{"formula": "cubic barium zirconate", "sg": "Pm-3m", "case": "at 3 GPa", "xc": "PET-OMat-S (machine-learned potential)", "mean atomic volume [Å³/atom]": 14.9, "expt.": "BaZrO3 (Pm-3m) at ambient pressure: volume 14.73 Å³/atom (diffraction)"}
{"formula": "Y2ScAlN4", "sg": "R-3m", "xc": "TPSS", "remark": "doubtful: it includes the strain energy of another functional's geometry", "formation enthalpy [eV/atom]": -1.60}